Computed values

Compound; Space group; Case; experiment; Functional; Remark; Result
BaHfFe2Si2; #99; (100)-plane biaxial strain: +1.6%, cell clamped out of plane; -; r²SCAN+rVV10; -; density of electronic states g(E) within roughly 0.2 eV on either side of the Fermi level 0.682 states/eV per atom
Si2N2O; #36; -; volume = 11.81 Å³/atom (diffraction); PBE+U; -; mean atomic volume 12 Å^3/atom
Ga4SeS3; #164; P-3m1 configuration, 17% heteroatomic pairs; -; PET-OMat-S+D3(BJ) (machine-learned potential); -; formation energy from the elements -0.7 eV atom⁻¹
Si4Ge3Sn; #8; -; -; GFN1-xTB (tight binding); -; mean atomic volume 24 Å^3/atom
PbSi9; R3m; -; -; PET-OMat-S (machine-learned potential); -; "polycrystalline shear modulus in the Voigt-Reuss-Hill approximation 44.69 GPa; VRH Young's modulus 111.4 GPa; second-order elastic constant C11 137.4 GPa; second-order elastic constant C12 39.90 GPa; second-order elastic constant C13 39.65 GPa; second-order elastic constant C33 147.2 GPa"
MgSbF5; #14; (010)-plane biaxial strain: +1.6%; -; PBE; -; "energy difference ΔE with respect to the unstrained lattice 0.956 meV/atom; direction-averaged in-plane stress σip (positive for tension) 1.042 GPa"
Mg6TeSeO12; R-3; -; -; r²SCAN; -; "length of lattice vector a 8.461 Å; c 10.25 Å; crystallographic density Dx 4.267 g/cc; nearest-neighbor distance averaged over all atoms 1.904 Å"
L12 TiZn3; -; -; -; PBEsol; -; bulk modulus 114 GPa
V2O5; #12; -; V2O5 (Pmmn): band gap = 2.4 eV; r²SCAN; -; theoretical band gap Eg 1.8 eV
fluorite HfH2; Fm-3m; -; -; PET-OMat-S (machine-learned potential); without LO-TO splitting; maximum zone-center phonon frequency (no LO-TO splitting) 1213 1/cm
W3S4Se2; -; freestanding sheet, +3% uniaxial strain along the shortest lattice vector; -; HSE06@PBE; -; theoretical band gap Eg 2.3 eV
La8NiAl3; #186; -; -; PBE; -; maximum site-projected spin moment 0.000 μB
WReTe4; #187; at 4 GPa; -; rev-vdW-DF2; -; density of electronic states g(E) within roughly 0.2 eV on either side of the Fermi level 0.625 states/eV per atom
Eu3Rh8C6; #69; -; -; PBE+U; -; maximum site-projected spin moment 6.750 μB
TaReAl10; #149; -; -; PBEsol; -; density of electronic states g(E) within roughly 0.4 eV on either side of the Fermi level 0.207 states/eV per atom
Ti4CN3; #12; (001)-plane biaxial strain: +0.75%; -; PBEsol; -; mean atomic volume 10 Å^3/atom
WSe2; -; freestanding sheet, keeping the WS2 lattice; -; HSE06; -; theoretical minimum direct energy gap 2.800 eV
MgCdZnO3; #156; uniaxial [1-100] strain of +0.75%; -; PBE; -; mean atomic volume 11 Å^3/atom
CdSb; #61; -; formation enthalpy = -14.39 kJ/mol; PET-OMat-S (machine-learned potential); -; formation energy from the elements 0.0 eV atom⁻¹
Ba3TaTi2O9; #123; at 9 GPa; -; PBEsol; -; mean atomic volume 12 Å^3/atom
Mg3ZnO4; P4/mmm; at 5 GPa; -; PBEsol; without LO-TO splitting; maximum zone-center phonon frequency (no LO-TO splitting) 619 1/cm
CdZnSeTe; P3m1; -4.5% uniaxial strain along [1-100]; -; Stillinger-Weber (force field); without LO-TO splitting; maximum zone-center phonon frequency (no LO-TO splitting) 301 1/cm
Ga2AlPAs2; Imm2; +0.5% biaxial strain in the (001) plane; -; PBE; without LO-TO splitting; maximum zone-center phonon frequency (no LO-TO splitting) 400 1/cm
zinc-blende GaN; F-43m; -; GaN (P63mc): volume = 11.52 Å³/atom (diffraction); r²SCAN; -; mean atomic volume 11 Å^3/atom